[r2SCAN meta-GGA] SrRh2Ga2 (Fddd): width of the hyperbolic range of photon energy = 0.00 eV, chroma C* = 2, lightness L* = 77, redness a* = 0.00, yellowness b* = 2, share of sunlight that a flat surface absorbs = 46 %
[optB86b-vdW] PbTaS2 (lead tantalum sulfide) (P-6m2, hexagonal): formation energy = -0.91 eV per atom
[r2SCAN meta-GGA] LuCoSi3 (lutetium cobalt silicide) (Cmmm, orthorhombic): volume = 15.6 Å³ per atom
[r2SCAN meta-GGA] Ac2Ge2O7 (Cmc21, orthorhombic): shear modulus = 68 GPa, Young's modulus = 173 GPa
[PBEsol, with HSE06's band energies] Na2CdO2 (I4/mmm), carriers: electrons: electron mobility from full matrix elements, along the best axis = 88 cm²/(V s), electron mobility in the basal plane, where the crystal is tetragonal, trigonal or hexagonal = 41 cm²/(V s), electron mobility along c, where the crystal is tetragonal, trigonal or hexagonal = 88 cm²/(V s), weighted electron mobility, the mobility times the density-of-states mass to the power 3/2 = 26 cm²/(V s), momentum relaxation time of electrons = 18 fs, size of the Seebeck coefficient with 10¹⁸ electrons per cm³, by that model = 380 μV/K
[r2SCAN, of the electrons alone, at long wavelengths] LiAgRa2F6 (Fm-3m): birefringence = 0.000, refractive index = 1.644
[r2SCAN meta-GGA] lithium gallium oxide (I-42d, tetragonal): calculated band gap = 3.95 eV; vs measured: LiGaO2 (Pna21): optical gap = 5.6 eV (at an unstated temperature, on a sample made by ion exchange)
[r2SCAN meta-GGA] Ni-In-Ga compound Ni3InGa2 (P6/mmm, hexagonal): density = 8.06 g/cm³, cohesive energy = 4.02 eV/atom, states at Fermi level = 0.446 per eV per atom
[r2SCAN meta-GGA] RbLiBeF4 (rubidium lithium beryllium fluoride) (F-43m, cubic): magnetic moment = 0.00 μB per atom
[HSE06 hybrid DFT] CsCo2TaSe6 (cesium cobalt tantalum selenide) (Cm, monoclinic): calculated least direct gap = 1.23 eV
[r2SCAN+rVV10] Ti-Ta compound Ti2Ta3 (R-3m, rhombohedral): density = 12.02 g/cm³, energy above competing phases = 71 meV/atom, cohesive energy = 6.90 eV/atom, states at Fermi level = 1.30 per eV per atom
[HSE06 hybrid DFT] TlCaF3 (thallium calcium fluoride) (R-3, rhombohedral) (remark: without LO-TO splitting): highest zone-center phonon = 356 cm⁻¹